Calculated properties

triclinic CuBiW₂O₈ (P1) by DFT (PBEsol) -> a-axis lattice constant 5.009 Å, lattice parameter b 6.022 Å, lattice parameter c 6.166 Å; vs measured: a = 6.074, b = 6.083, c = 5.006 Å (crystal structure determination, on the paper's own axes)
MnRhCl6 (C2), sheet, 1 layer by rev-vdW-DF2 -> ΔHf -0.9 eV/atom
rhombohedral Rh₃Sn₄(112̄0) (R3̄m), 10.2 Å film by r2SCAN+rVV10 -> surface energy σ 1.4 J m-2
monoclinic TaW₂MoSi₈ (C2/m), Cᵢ[0] defect, 36-atom cell, from the pure elements by r2SCAN+SOC (remark: doubtful: it includes the strain energy of another functional's geometry) -> ΔEf 4.0 eV
tetragonal YRu₂Ge₂ (I4/mmm) by BEEF-vdW -> DOS near EF (about ±0.2 eV) 0.525 states/eV per atom
monoclinic Mo₂SSeTe₂ (Cm), 2D form, 2 layers by r2SCAN+D3(BJ) -> electron band mass 0.61 m_e
orthorhombic Mn₃Al₂B₂ (Cmmm), Al_Mn[0] defect (6-fold site), 35-atom cell by r2SCAN meta-GGA (remark: doubtful) -> DOS near EF (about ±0.4 eV) 0.430 states/eV per atom, degree of spin polarisation around EF -5.04 %, net spin magnetization integrated over the cell 15.37 Bohr magnetons, largest local magnetic moment (spin contribution) 2.936 Bohr magnetons
trigonal Sc₃Ir₂NiSn₃ (P31m), V_Sn[0] defect, 27-atom cell by LAK -> DOS near EF (about ±0.4 eV) 0.414 states/eV per atom
monoclinic KAsSe₂ (Cc), I_Se defect (site 2 of 4), 1 in 16 by HSE06 hybrid DFT (remark: doubtful) -> computed max. energy gap near EF 0.985 eV
rhombohedral MnGeTe₃ (R3̄), 2D form, 2 layers by HSE12 -> largest local magnetic moment (spin contribution) 4.519 Bohr magnetons
rhombohedral Au₂CuZn₄ (R3̄m), V_Cu[0] defect, 28-atom cell, from the pure elements by PET-MAD-S 1.6 (machine-learned potential) -> ΔEf 0.3 eV
hexagonal NaAlPH (P6₃mc) by r2SCAN meta-GGA -> computed max. energy gap near EF 2.724 eV, computed highest occupied to lowest unoccupied eigenvalue gap 2.724 eV
monoclinic Ag₃Hg₂In₃Te₄Se₄ (P2) by HSE06 hybrid DFT -> electron band mass 0.06 m_e
rhombohedral CoAg₂Al₂(112̄0) (R3m), 8.4 Å film by r2SCAN+rVV10 -> vacuum work function 4.4 eV
tetragonal MnFe₂Pt₂Ni (P4/mmm) by SevenNet-0 (machine-learned potential) (remark: not the ground state) -> ΔHf 0.1 eV/atom
spinel CdRh₂O₄, V_Rh[0] defect, 28-atom cell by vdW-DF-cx (remark: doubtful: the moment doesn't fit the electron count, so bands are partly filled on this k-mesh) -> net spin magnetization integrated over the cell 0.784 Bohr magnetons, largest local magnetic moment (spin contribution) 0.131 Bohr magnetons
alpha-MoB₂ (P6/mmm), Se_B defect, 6.25% Se by r2SCAN meta-GGA -> DOS near EF (about ±0.4 eV) 0.276 states/eV per atom
tetragonal Ta₃S₂ (I4/mmm) by DFT-LDA (remark: doubtful) -> DOS near EF (about ±0.4 eV) 0.565 states/eV per atom
tetragonal TiRh₂Al₃ (P4/mmm) by HSE06 hybrid DFT -> computed band gap 0.0 eV
Fe2Co2Pd (I4/mmm) by EAM (force field) (remark: without LO-TO splitting) -> highest Γ-point phonon frequency 284 cm⁻¹
monoclinic InGa₅Al₂P₈ (Pm), Hᵢ[0] defect, 32-atom cell, from the pure elements by r2SCAN meta-GGA -> ΔEf 2.3 eV
trigonal Co₂Ga₂Ge(101̄0) (P3̄m1), 13.7 Å film by HISS+SOC (remark: doubtful: the cells may be in different spin or electronic states, so their differences needn't come from the stated change) -> DOS near EF (about ±0.2 eV) 0.443 states/eV per atom
tetragonal Pd₉Ni₂Te (P4/mmm), Pt_Pd defect (site 2 of 4), 1 in 18 by DFT (PBEsol) -> substitution energy -0.2 eV
hexagonal Bi₂Ge₃O₉ (P6₃/m) by DSH -> computed max. energy gap near EF 6.041 eV, computed highest occupied to lowest unoccupied eigenvalue gap 6.041 eV